{"formula": "Mn4NiC2As", "sg": "P-6m2", "xc": "r²SCAN+rVV10", "atomic volume [A^3/atom]": 11.0}
{"formula": "LaAlSi2", "sg": "P-3m1", "experiment": "volume = 21.80 Å³/atom (diffraction)", "xc": "PBEsol", "atomic volume [A^3/atom]": 21.1}
{"formula": "C20H14N2", "sg": "P-1", "xc": "HSE06+D3", "maximum distance from C to its first-shell neighbors [Å]": 1.429}
{"formula": "RuCoCu2Al6", "sg": "P3m1", "xc": "SevenNet-0 (machine-learned potential)", "remark": "without LO-TO splitting", "highest Γ-point phonon frequency [cm^-1]": 340}
{"formula": "Mn23C6", "sg": "Fm-3m", "case": "at 1.5 GPa", "xc": "r2SCAN", "remark": "doubtful", "mean density of states in a window of roughly ±0.4 eV centred on E_F [states/eV per atom]": 0.704, "spin polarization near the Fermi level [%]": 6.07, "max. atomic spin moment m_s [Bohr magnetons]": 3.447}
{"formula": "Ba5Sb2OTe", "sg": "P4/mmm", "xc": "r2SCAN", "calculated bandgap [eV]": 0.87}
{"formula": "CsGeO6Br", "sg": "P312", "case": "using the CsGeO6I cell parameters", "xc": "LC-ωPBE", "calculated minimum direct band gap [eV]": 8.660}
{"formula": "InAlAs2", "sg": "P3m1", "case": "(11-20) in-plane biaxial strain of -1%", "xc": "r2SCAN", "remark": "without LO-TO splitting", "highest Γ-point phonon frequency [cm^-1]": 357}
{"formula": "Ti3Si", "sg": "Pm-3n", "xc": "PBEsol", "mean density of states in a window of roughly ±0.2 eV centred on E_F [states/eV per atom]": 1.469, "C44 [GPa]": 57.21}
{"formula": "V3HgN2", "sg": "P63/mmc", "xc": "r2SCAN", "atomic volume [A^3/atom]": 11.5}
{"formula": "Sr6ZnAl", "sg": "Cmmm", "xc": "SevenNet-l3i5 (machine-learned potential)", "lowest optical phonon frequency at Γ (imaginary shown as negative) [cm^-1]": 42.38}
{"formula": "NbMoC2", "sg": "P-6m2", "xc": "HSEsol", "compression modulus [GPa]": 352}
{"formula": "Au3Sc3S3Te2Se", "sg": "Cm", "xc": "PET-OMAD-S (machine-learned potential)", "remark": "without LO-TO splitting", "highest Γ-point phonon frequency [cm^-1]": 305}
{"formula": "IrCu5Al", "sg": "R3m", "xc": "PET-OMAD-S (machine-learned potential)", "lowest optical phonon frequency at Γ (imaginary shown as negative) [cm^-1]": 46.00}
{"formula": "Cu2B2S3Se", "sg": "Pc", "case": "+3% axial strain along [100] at fixed cross-section", "xc": "PET-MAD-S 1.6 (machine-learned potential)", "elastic strain energy [meV atom⁻¹]": 7.718, "uniaxial stress (tension positive) [GPa]": 5.541}
{"formula": "Cu2GaAlO4", "sg": "P-3m1", "case": "(0001) in-plane biaxial strain of +1.6%", "xc": "r2SCAN", "ε_⊥ (normal to the (0001) plane) [%]": -0.585}
{"formula": "SrRhAs", "sg": "P213", "xc": "rMS-RPBEl", "atomic volume [A^3/atom]": 23.6}
{"formula": "Si", "sg": "C2/m", "case": "(010) in-plane biaxial strain of +3.6%", "experiment": "unstrained Si (Fd-3m): hole mass = 0.56 m_e (averaged mass)", "xc": "r2SCAN", "hole effective mass (harmonic mean over directions) [m_e]": 0.271, "elastic strain energy [meV atom⁻¹]": 32.88, "average of the two in-plane principal stresses (tension taken as positive) [GPa]": 6.639}
{"formula": "InSb", "sg": "Cmcm", "case": "[010], [100] shear strain component = +4.5%", "xc": "PBEsol", "mean density of states in a window of roughly ±0.4 eV centred on E_F [states/eV per atom]": 0.392, "τ [GPa]": 1.239}
{"formula": "CaTcF6", "sg": "R-3", "xc": "WC", "ΔE (vs. P312 phase) [meV atom⁻¹]": 30.44}
{"formula": "NiTl2F6", "sg": "P-3m1", "xc": "PBEsol", "remark": "without LO-TO splitting", "highest Γ-point phonon frequency [cm^-1]": 589}
{"formula": "ScGaN2", "sg": "P-3m1", "xc": "r2SCAN", "average electron effective mass [m_e]": 0.36}
{"formula": "ScTa6Nb2", "sg": "P-3m1", "case": "-1% [11-20] uniaxial strain", "xc": "PBEsol", "atomic volume [A^3/atom]": 18.0}
{"formula": "MgHg2ZnTe4", "sg": "R3m", "case": "R3m ordering, 10% unlike pairs", "xc": "PET-MAD-S 1.6+D3(BJ) (machine-learned potential)", "relative energy vs. the R3m ordering with 40% heteroatomic pairs [meV atom⁻¹]": 0.128}
{"formula": "Cd2Zn4Se3S3", "sg": "P1", "xc": "r2SCAN", "atomic volume [A^3/atom]": 22.9}
{"formula": "CdMnS2", "sg": "R3m", "xc": "PBEsol", "remark": "not the ground state; doubtful: two programs disagree under PBEsol", "max. atomic spin moment m_s [Bohr magnetons]": 4.281}
{"formula": "BaNiTe2O8", "sg": "R-3", "xc": "SevenNet-0 (machine-learned potential)", "atomic volume [A^3/atom]": 15.3}
{"formula": "ZrTaCoNi3", "sg": "Cm", "case": "Cm ordering, 33% unlike pairs", "xc": "SevenNet-0 (machine-learned potential)", "ΔE relative to the R3m configuration [meV atom⁻¹]": -8.472}
{"formula": "CO2", "sg": "Pnma", "case": "at a pressure of 3 GPa", "xc": "LDA", "lowest optical phonon frequency at Γ (imaginary shown as negative) [cm^-1]": 88.21}
{"formula": "γ-CuBr", "experiment": "band gap = 2.94 eV (cubic, 300 K, direct)", "xc": "PBE0", "calculated minimum direct band gap [eV]": 2.111}
{"formula": "MnSnGe", "sg": "I4mm", "xc": "r2SCAN", "mean density of states in a window of roughly ±0.2 eV centred on E_F [states/eV per atom]": 0.475, "mean Fermi velocity ⟨v_F⟩ [10⁵ m/s]": 7.369, "spin polarization near the Fermi level [%]": -5.72, "max. atomic spin moment m_s [Bohr magnetons]": 3.480}
{"formula": "Ba4HfSn2RuO12", "sg": "R-3m", "xc": "PBEsol", "formation enthalpy [eV/atom]": -2.49}